When monoclinic LiV3O8 (lithium trivanadate) [P21/m] is calculated with vdW-DF3-opt2 (remark: without LO-TO splitting), the highest zone-center phonon frequency is 1030 cm⁻¹. When corundum-type Mg4Ta2O9 [P-3c1] is calculated with optB88-vdW (remark: without LO-TO splitting), the highest zone-center phonon frequency is 799 cm⁻¹. Experiment gives it a highest zone-centre phonon of 823 cm⁻¹ (powder, 84 K, Raman scattering). When zinc-blende gallium(III) arsenide is calculated with OFR2 (remark: without LO-TO splitting), the highest zone-center phonon frequency is 266 cm⁻¹. Experimentally, GaAs (F-43m) has a highest zone-centre phonon of 268.2 cm⁻¹ (far-infrared ellipsometry). We ran vdW-DF2 on tetragonal barium tungsten oxide (remark: without LO-TO splitting) and found that its highest zone-center phonon frequency is 876 cm⁻¹. Experiment gives it a highest zone-centre phonon of 924 cm⁻¹ (scheelite, tetragonal, powder, Raman). We ran RPBE on rock-salt europium(II) telluride (remark: without LO-TO splitting) and found that its highest zone-center phonon frequency is 98 cm⁻¹. In experiments on EuTe (Fm-3m), the highest zone-centre phonon is 109.5 cm⁻¹ (film, 5 K, far-infrared transmission). When rhombohedral Bi2MnTe4 (manganese bismuth telluride) [R-3m] is calculated with LDA (remark: without LO-TO splitting), the highest zone-center phonon frequency is 150 cm⁻¹. When 211 MAX phase vanadium aluminium carbide is calculated with revPBE+D3 (remark: without LO-TO splitting), the highest zone-center phonon frequency is 734 cm⁻¹. We ran PBE+D3 on orthorhombic K4Nb6O17 (tetrapotassium hexaniobate) [Pna21] (remark: without LO-TO splitting) and found that its highest zone-center phonon frequency is 900 cm⁻¹.